At the hybrid DFT (HSE06) level, Ag3PdCu2Sn2 in Amm2, orthorhombic shows a calculated band gap of 0.0 eV.
At the r²SCANh level, Ag2InGaTe4 in I-4, tetragonal (at 4 GPa) shows a calculated band gap of 1.4 eV. Measurements on AgGa0.5In0.5Te2 (alloy, I-42d) find a band gap of 1.16 eV (film, 295 K, optical absorption edge).
At the DFT-PBEsol level, zinc-blende magnesium telluride (+0.8% biaxial strain in the (001) plane) shows a calculated band gap of 2.3 eV. In experiments on unstrained MgTe (F-43m), the band gap is 3.67 eV (2 K).
At the DFT (r2SCAN) level, BaNiO3 in P63mc (remark: doubtful) shows a calculated band gap of 1.7 eV.